Computed values

We ran r2SCAN on a (100)-oriented S2Sb5Se5 surface in C2/m (6.6 Å film) and found that its calculated band-gap energy is 0.00 eV.
We ran rev-vdW-DF2 on AlSe4Ta in P2/m and found that its calculated band-gap energy is 0.00 eV.
When the (110) surface of AgCuIn2Bi2 in F222 (7.2 Å film) is calculated with HSE06, the calculated band-gap energy is 0.00 eV.
When a (10-10)-oriented Ga2MgPd4Sc surface in R-3m (3.8 Å film) is calculated with HSE06, the calculated band-gap energy is 0.00 eV.
When a (110) slab of La4Sc (about 8 Å thick ({100} on the underlying cubic axes)) is calculated with WC, the calculated band-gap energy is 0.00 eV.
When a (010)-oriented Ba3Ge2In4 surface in C2/m (7.1 Å film) is calculated with HISS, the calculated band-gap energy is 0.00 eV.
Experiment gives Ta (Im-3m) a band gap of 0 eV (a metal, no gap). We ran MS-B86bl on A15 elemental tantalum and found that its calculated band-gap energy is 0.00 eV.
When CGe3Pb5Sn in R3m is calculated with SG4, the calculated band-gap energy is 0.00 eV.
When the (110) surface of Ru4Ir5 in I4/mmm (11.4 Å film) is calculated with PBEsol, the calculated band-gap energy is 0.00 eV.
When a (11-20)-oriented Au3CuIn2Sn3 surface in P3m1 (6.9 Å film) is calculated with HSE06, the calculated band-gap energy is 0.00 eV.
When a (010)-oriented CdO3SnZn surface in P21/m (8.8 Å film) is calculated with HSE06, the calculated band-gap energy is 1.80 eV.
When a (100) film of HfZrMo (about 8 Å thick, with Ti for the outermost Zr) is calculated with HISS, the calculated band-gap energy is 0.00 eV.
Measurements on bulk BiOBr (PbFCl type, P4/nmm) find a band gap of 2.64 eV. When a free-standing 2D crystal of tetragonal bismuth(III) oxybromide in P4/nmm (1 layer) is calculated with evGW0@PBEsol, the calculated band-gap energy is 4.13 eV.
When Nb2Rh3Zn in P4/mmm is calculated with PBEsol, the calculated band-gap energy is 0.00 eV.
When Cu3NiSc4 in P4/mmm is calculated with HISS, the calculated band-gap energy is 0.00 eV.
When a (11-20)-oriented Cd2HgSe2Te surface in P3m1 (8.8 Å film) is calculated with HSE06, the calculated band-gap energy is 1.84 eV.
When Hf2WPt in Cmmm is calculated with HSE06, the calculated band-gap energy is 0.00 eV.
We ran MVS on Ag4Ca5Pd in P4/mmm and found that its calculated band-gap energy is 0.00 eV.
When TiNb2Si3Ge3 in C2 is calculated with HSE06, the calculated band-gap energy is 0.00 eV.
We ran r2SCAN on a (101) slab of Cu2V (about 10 Å thick ({331} on the underlying cubic axes), with Ag for the outermost Cu) and found that its calculated band-gap energy is 0.00 eV.
We ran rev-vdW-DF2 on a (001)-oriented GeNi3Si2 surface in P21/m (7.9 Å film) and found that its calculated band-gap energy is 0.00 eV.
When a (001)-oriented Al2CTa3 surface in P4132 (7.0 Å film) is calculated with MS1, the calculated band-gap energy is 0.00 eV.
When ordered Ba0.75Sr0.25 in Cmcm is calculated with HSE06, the calculated band-gap energy is 0.00 eV.
We ran HSE06 on MoNbW4 in P3m1 and found that its calculated band-gap energy is 0.00 eV.